First-principles data

| Compound | Space group | System | expt. | Method | Mean atomic volume [Å³/atom] |
|---|---|---|---|---|---|
| CdZrO3 | R3c | +3% uniaxial strain along [1-100] | - | MACE-MPA-0 (machine-learned potential) | 13.6 |
| HfO8Ti2W | C222, no. 21 | - | - | PET-OMat-S (machine-learned potential) | 12.9 |
| yuanjiangite (AuSn) | - | +2% biaxial strain parallel to (10-10) | unstrained AuSn (P63/mmc): volume = 22.35 Å³/atom (diffraction) | PET-OMat-S (machine-learned potential) | 24.2 |
| CeHf3Si4 | Pm, no. 6 | - | - | SevenNet-l3i5 (machine-learned potential) | 18.5 |
| AlGaP2 | Cm, no. 8 | Cm ordering, 44% unlike pairs | - | MACE-MPA-0+D3(BJ) (machine-learned potential) | 20.3 |
| BP2Sb | P-4m2, no. 115 | - | - | DFT-PBEsol | 17.7 |
| SnTe4Zr | P-3m1, no. 164 | - | - | rVV10 | 32.7 |
| NTi | - | -3% biaxial strain parallel to (001) | unstrained NTi (Fm-3m): volume = 9.49 Å³/atom (diffraction) | MEAM (force field) | 9.0 |
| willemite-II N4Si3 | - | - | N4Si3 (P63/m): volume = 10.39 Å³/atom (150 K, diffraction) | PET-MAD-S 1.6 (machine-learned potential) | 9.6 |
| N3Sc2Y | Cmcm, no. 63 | - | - | DFT-PBE | 12.6 |
| NbP | I4_1md, no. 109 | -2% biaxial strain parallel to (001) | - | DFT-PBE | 15.7 |
| AsSeTeY | R3m, no. 160 | - | - | DFT-PBEsol | 26.4 |